Simulation summary

Task: estimate the PET-OMat-S (machine-learned potential) result for MoWO6 [P4/mmm].
Answer: elastic stiffness coefficient c44 67.51 GPa, ν (Hill average) 0.252, longitudinal sound speed in the polycrystalline material 8.171 km/s, transverse elastic wave velocity in the polycrystal 4.703 km/s and ΘD (elastic) 643.3 K

Q: What does PBE give for HfMoN2 [P-3m1] (-1.5% biaxial strain in the (0001) plane)?
A: The energy relative to the unstrained structure is 9.073 meV atom⁻¹ and the mean in-plane stress σ∥ (positive = tensile) is -8.570 GPa.

Q: What does rigid-ion Morse (force field) give for tetragonal ZrO₂ (uniaxial [001] strain of -1%) (remark: doubtful)?
A: The lowest ω_opt(Γ) (< 0 if imaginary) is 443.1 cm⁻¹.

Task: estimate the LDA result for PdIrSi [P6̄2m, no. 189].
Answer: density ρ 13.21 g/cm^3, nearest-neighbor distance averaged over all atoms 2.394 Å, cell parameter a 6.230 Å, c 3.665 Å and mean bond length between the Ir site and its 4 nearest neighbours 2.392 Å

Task: estimate the Tersoff (force field) result for wurtzite SiGe [P63mc] (remark: without LO-TO splitting).
Answer: highest optical phonon frequency at Γ 447 cm⁻¹
In experiments on Si0.5Ge0.5 (diamond-type random alloy, Fd-3m), the highest zone-centre phonon is 490 cm⁻¹ (film, 300 K, Raman scattering).

Task: estimate the revTPSS result for ordered Sn₀.₁₂₅Ge₀.₂₅Si₀.₆₂₅ [P3m1, no. 156] (ε_biax = +1.6% in the (0001) plane).
Answer: atomic volume 22.4 Å^3/atom

Task: estimate the PBEsol result for Si₂As₃PO₁₄ [P1, no. 1] (ε_biax = -2% in the (001) plane).
Answer: largest Si–ligand distance in the first coordination shell 1.825 Å and out-of-plane strain normal to (001) 1.404 %

Task: estimate the PBE result for MnFeGe₂ [P2₁, no. 4] (uniaxial [100] strain of -1.6%).
Answer: atomic volume 13.0 Å^3/atom

Task: estimate the PBE result for MnPtGe [P6₃/mmc, no. 194] (treated as non-magnetic) (remark: doubtful).
Answer: N(E) within ~0.4 eV of EF 1.585 states/eV per atom

Q: What does PBE give for ordered Ge₀.₂₅Si₀.₇₅ [P3m1, no. 156] (ε = +1.6% along [0001], all other strain components zero) (remark: without LO-TO splitting)?
A: The highest optical phonon frequency at Γ is 475 cm⁻¹.
Experiment gives Ge0.25Si0.75 (diamond-type random alloy, Fd-3m) a highest zone-centre phonon of 502 cm⁻¹ (film, 300 K, Raman scattering).

Task: estimate the PBEsol result for TlBiS₂ [P6̄m2, no. 187].
Answer: N(E) within ~0.2 eV of EF 0.267 states/eV per atom and mean Fermi speed 3.552 10⁵ m/s

Task: estimate the PBE result for PtNiGeSi [Pm, no. 6] (ε_biax = -1.2% in the (001) plane).
Answer: N(E) within ~0.2 eV of EF 0.376 states/eV per atom, energy relative to the unstrained structure 3.128 meV atom⁻¹ and mean in-plane stress σ∥ (positive = tensile) -2.859 GPa

Task: estimate the PBEsol result for GeHf2O6 [C2].
Answer: formation energy from the elements -2.83 eV per atom

Task: estimate the rVV10 result for PbSi₄C₃Ge₂ [P3m1, no. 156].
Answer: atomic volume 15.8 Å^3/atom

Q: What does r2SCAN give for ordered W₀.₈₇₅Mo₀.₁₂₅ [P4̄m2, no. 115] (uniaxial [110] strain of +2%)?
A: The strain averaged over the two transverse directions is -0.643 %.

Task: estimate the EAM (force field) result for gamma-TiCu [P4/nmm] (at 6 GPa).
Answer: atomic volume 14.1 Å^3/atom
In experiments on TiCu (P4/nmm) at ambient pressure, the volume is 14.22 Å³/atom (diffraction).

Q: What does PET-OMat-S (machine-learned potential) give for K2NiF4-type Ba₂SnO₄ (ε_biax = +1.5% in the (001) plane) (remark: without LO-TO splitting)?
A: The highest optical phonon frequency at Γ is 507 cm⁻¹.

Q: What does PBE+D3(BJ) give for TiSnS2Se2 [P3m1] (on the lattice of HfSnS2Se2) (remark: doubtful: the gap is so narrow that the bands may be inverted)?
A: The hole effective mass mh* harmonically averaged over directions is 0.186 m₀.

Task: estimate the PBEsol result for RuTiSi₄ [R3̄m, no. 166].
Answer: formation energy from the elements -0.39 eV per atom

Q: What does PET-OMAD-S (machine-learned potential) give for ZrSn₂PtS₈ [C2/m, no. 12] (remark: without LO-TO splitting)?
A: The highest optical phonon frequency at Γ is 322 cm⁻¹.

Task: estimate the PBE0 result for orthorhombic perovskite RbNbO₃.
Answer: theoretical direct band gap 5.107 eV

Task: estimate the LDA result for BaSrNBr [R3m, no. 160].
Answer: conduction-band effective mass 0.57 m₀

Task: estimate the mBJ result for Zn₂ScAl₃O₈ [R3̄m, no. 166].
Answer: hole effective mass mh* harmonically averaged over directions 1.284 m₀

Q: What does r2SCAN give for antiferrodistortive EuTiO₃?
A: The magnetization M is 1.39 μB per atom.
Experimentally, it has a saturation moment per atom of 1.346 μB (perovskite, slightly tetragonal at low temperature, powder, SQUID magnetometry).